Simulation summary

Calculations on CaHf2Pt2 [I4/mmm] with HSE06 yield an elastic tensor component C33 of 150.1 GPa, an elastic tensor component C44 of 34.24 GPa, a polycrystalline Poisson's ratio ν (Hill average) of 0.338, a polycrystalline longitudinal sound velocity of 3.882 km s⁻¹, a polycrystalline shear wave velocity of 1.922 km s⁻¹ and a θD^el of 226.8 K.

With r²SCAN+D3(BJ)-ATM, we obtain for chalcostibite CuSbS2 [Pnma] (-2.4% biaxial strain in the (001) plane) an atomic volume of 20.0 Å^3/atom. In the lab, unstrained CuSbS2 (Pnma) shows a volume of 20.70 Å³/atom (diffraction).

With r2SCAN, we obtain for In₃Al₂Sb₂As₃ [R3m] (+2% axial strain along [11̄00] at fixed cross-section) an E_strain of 3.428 meV per atom and a uniaxial stress (tension positive) of 1.875 GPa.

Calculations on rutile GeO2 [P42/mnm] (-2% uniaxial strain along [110]) with PBEsol (remark: without LO-TO splitting) yield a maximum zone-center phonon frequency (no LO-TO splitting) of 842 cm-1. Experiment gives unstrained GeO2 (rutile, P42/mnm) a highest zone-centre phonon of 870 cm⁻¹ (B2g Raman).

Calculations on Hf3ZrS8 [P2/m] with LDA (remark: doubtful: it includes the strain energy of another functional's geometry) yield a formation energy from the elements of -1.60 eV/atom.

With HSE06, we obtain for Cs₂PoI₆ [I4/m] a computed energy band gap of 2.21 eV.

Calculations on HfV2S2Se4 [P3m1] with r²SCAN+rVV10 yield a D_calc of 5.760 g/cc, a ⟨dNN⟩ of 2.499 angstrom, a lattice parameter along the a axis of 3.506 angstrom, a c-axis lattice parameter of 17.89 angstrom and an average nearest-neighbor distance at the 6-coordinate V site of 2.491 angstrom.

With PBEsol, we obtain for Cs₃AgAuCl₂Br₃ [I4mm] a ⟨ε∞⟩ of 3.479 and a directionally averaged long-wavelength refractive index of 1.865.

Calculations on SrMg5Sb4 [P-3m1] with B3PW91 yield a computed energy band gap of 1.29 eV.

Calculations on zinc-blende GaN [F-43m] with PBEsol on HSE06 bands + SOC yield a μn (directional avg., T = 300 K) of 2089 cm2/V·s, an average electron mobility in the strained plane at room temperature of 2089 cm2/V·s, a μn (300 K, normal to strain plane) of 2089 cm2/V·s, a hole mobility μh at room temperature (averaged over directions) of 93.95 cm2/V·s, a hole mobility at room temperature averaged over directions in the strained plane of 93.95 cm2/V·s and a hole mobility perpendicular to the strained plane at room temperature of 93.95 cm2/V·s. Experimentally, GaN (F-43m) has an electron mobility of 760 cm²/(V s) (β, 300 K, Hall mobility, relatively pure samples) and a hole mobility of 350 cm²/(V s) (zincblende).

Calculations on A-type Y2O3 [P-3m1] (+2.4% biaxial strain in the (0001) plane, other dimensions held) with mBEEF yield an E_strain of 18.02 meV per atom and a direction-averaged in-plane stress σip (positive for tension) of 8.572 GPa.

With PBEsol, we obtain for Te [R3̄] an arithmetic mean of the Voigt and Reuss shear moduli of 17.13 GPa, a VRH Young's modulus of 42.25 GPa, an energy per atom referenced to the P3121 structure of 32.13 meV per atom, a polycrystalline Poisson's ratio ν (Hill average) of 0.233, a polycrystalline longitudinal sound velocity of 2.765 km s⁻¹ and a polycrystalline shear wave velocity of 1.631 km s⁻¹. Experiment gives Te (A8, P3121) a Young's modulus of 41.2 GPa. Experiment gives Te (P3121) a longitudinal speed of sound of 2610 m/s. Experiment gives Te (P3221) a transverse speed of sound of 1.41 km/s (polycrystal, 98% dense, ultrasonic pulse-echo). Experiment gives Te (hexagonal, P3121) a Poisson's ratio of 0.33. Experiment gives Te (trigonal, P3121) a shear modulus of 15.5 GPa (polycrystal, 293 K).